Compound, Symmetry, Case, Method, Remark, Result, experimental value
monoclinic Pb₅Si₃Ge₂, Cm, -, r2SCAN+rVV10, -, DOS within ~0.2 eV of E_F 0.260 states/eV per atom, -
orthorhombic MgP₂, Cmce, -, TM, -, ΔE_f -0.40 eV atom⁻¹, -
orthorhombic C₂N₂ (ethanedinitrile), Pbca, ε_biax = -1% in the (001) plane, LDA, -, computed energy band gap 4.77 eV, -
tetragonal Tl₂Cu₂CaBa₂O₈, I4/mmm, -, r2SCAN+rVV10, -, DOS within ~0.4 eV of E_F 0.139 states/eV per atom, -
Eu4Sb2O, I4/mmm, +1.6% biaxial strain in the (001) plane, PBEsol, "doubtful: the average over energy may be far from the value at the Fermi level itself, and can even change the other way", DOS within ~0.2 eV of E_F 1.084 states/eV per atom, -
hexagonal Bi₂Tl₂Ca, P6₃/mmc, -, MACE-MPA-0 (machine-learned potential), -, arithmetic mean of the Voigt and Reuss shear moduli 6.11 GPa; VRH Young's modulus 16.67 GPa; single-crystal elastic constant C11 29.67 GPa; single-crystal elastic constant C12 13.13 GPa; single-crystal elastic constant C13 16.58 GPa; single-crystal elastic constant C33 32.26 GPa, -
monoclinic Mn₄Mg₂Se₄TeS, Cm, -, LDA, -, net magnetization 1.67 μB per atom, -
trigonal MnTiHfPb₃O₉, P3m1, -, r²SCAN, -, volume 12.5 Å3/atom, -
tetragonal Ga₅FeU, I4/mmm, -, PBEsol, -, computed energy band gap 0.00 eV, "Ga5FeU (P4/mmm): band gap 0 eV (a metal, no gap)"
tetragonal AuMgCa₂N, P4/mmm, in the Ca₂MgZnN lattice, AM05, -, DOS within ~0.2 eV of E_F 0.550 states/eV per atom, -
CoPtF6, R-3, -, B3LYP, -, computed energy band gap 3.16 eV, -
monoclinic Sc₃Ca₂Se₆, C2/m, -, r²SCAN, -, volume 24.4 Å3/atom, -